crystal  space group  system  functional  remark  result  experiment
β-TiCu3  -  -  EAM (force field)  -  lowest optical phonon at the zone centre (negative if imaginary) 72.38 cm⁻¹  -
LiNa2BiBr6  No. 146  -  GGA-PBEsol  -  formation energy -1.4 eV/atom  -
SrMgSe2  R3m  -  MS2  -  formation energy -1.7 eV/atom  -
GaAl3SbAs3  R3m  -1.2% uniaxial strain along [1-100]  GFN1-xTB (tight binding)  -  lowest optical phonon at the zone centre (negative if imaginary) 12.10 cm⁻¹  -
CdZn3S4  Amm2  -1.6% biaxial strain in the (001) plane  GGA-PBEsol  -  static dielectric constant 9  -
rocksalt gallium telluride  No. 225  uniaxial strain ε = -2% along [111]  GGA-PBEsol  -  volume 24 Å³/atom  unstrained GaTe (C2/m): volume = 29.94 Å³/atom (diffraction)
Ga3AlN4  I-42m  -  DD-RSH-CAM  -  computed band gap 4.1 eV  Al0.25Ga0.75N (alloy): optical gap = 4.2 eV (film, nanostructure, 10 K, approximate absorption edge, waveguide layer in GaN quantum dot heterostructure, photoluminescence excitation)
4H-zinc sulphide  -  uniaxial strain ε = +1.2% along [11-20]  r²SCAN  -  lowest optical phonon at the zone centre (negative if imaginary) 56.67 cm⁻¹; mean lattice thermal conductivity at 300 K 29.27 W/(m K); lattice thermal conductivity across the c axis at 300 K 30.04 W/(m K); lattice thermal conductivity along the c axis at 300 K 27.73 W/(m K); mean lattice thermal conductivity at 300 K with a single isotope of each element 31.72 W/(m K)  unstrained ZnS (phase not stated): thermal conductivity = 27 W/(m K) (polycrystal, CVD, multispectral grade), thermal conductivity = 0.27 W/(cm K) (300 K, pulse method); unstrained ZnS (wurtzite, P63mc): thermal conductivity = 27 W/(m K) (in the basal plane)
In3AlN3P  P3m1  -  DFT-LDA  -  volume 16 Å³/atom  -
PbZn3S3Te  P3m1  on the lattice of HgZn3S3Te  HSE  -  computed band gap 1.4 eV  -
MgTi2Sn  No. 123  -  HSE  doubtful: it includes the strain energy of another functional's geometry  formation energy -0.2 eV/atom  -
Ca2Pd3Si  No. 166  ε_biax = -1% in the (11-20) plane  PET-OMat-S (machine-learned potential)  without LO-TO splitting  highest zone-center phonon 276 cm-1  -
TiReSi  No. 189  -  r²SCAN  -  formation energy -0.8 eV/atom  -
TiNb2AlC3  No. 160  -  r2SCAN+SOC  doubtful: it includes the strain energy of another functional's geometry  formation energy -0.4 eV/atom  -
Y2SiSe  No. 166  -  r²SCAN  doubtful  resistivity at 300 K 34 μΩ cm  -
B1 germanium carbide  -  -  GGA-PBEsol  -  volume 10 Å³/atom  -